{"compound": "CdSeTe2Zn2", "space_group": "I-4m2", "method": "HSE06", "calculated largest gap near EF [eV]": 1.720, "calculated energy separation between the highest filled and lowest empty states [eV]": 1.720}
{"compound": "cubic perovskite F3MgTl", "system": "zinc dopant on a thallium site (Zn_Tl), 1 of 8 replaced", "method": "HSE06", "calculated largest gap near EF [eV]": 2.263, "calculated energy separation between the highest filled and lowest empty states [eV]": 1.837, "net spin magnetic moment per cell [μB]": 1, "largest atomic spin magnetic moment [μB]": 0.349}
{"compound": "cubic trihafnium tetranitride", "system": "neutral vacancy on the nitrogen sublattice (V_N), 28-atom host supercell", "method": "LDA", "calculated largest gap near EF [eV]": 0.641, "calculated energy separation between the highest filled and lowest empty states [eV]": 0.000, "experimental value": "undoped Hf3N4 (I-43d): band gap = 1.8 eV (at an unstated temperature, by x-ray absorption and emission)"}
{"compound": "CuAu-ordered copper indium disulfide", "space_group": "P-4m2", "system": "germanium dopant on a sulfur site (Ge_S), 1 of 16 replaced", "method": "HSE06", "calculated largest gap near EF [eV]": 0.571, "calculated energy separation between the highest filled and lowest empty states [eV]": 0.571, "experimental value": "undoped CuInS2 (chalcopyrite): band gap = 1.5 eV (direct, rounded value)"}